formula	symmetry	functional	result	experiment
chalcopyrite CuGaS2	I-42d	r2SCAN meta-GGA	average volume per atom 18.6 Å3/atom	volume = 18.72 Å³/atom (diffraction)
C15 HfZn2	-	revPBE	average volume per atom 16.9 Å3/atom	volume = 16.34 Å³/atom (diffraction)
Sr2YNbO6	P21/c	HSE06 hybrid DFT	calculated smallest direct gap 4.97 eV	band gap = 3.9 eV (powder, diffuse reflectance)
LiNO3	R-3c	r2SCAN meta-GGA	unit-cell edge length a 4.686 Å; lattice parameter c 15.008 Å	a = 4.692, c = 15.22 Å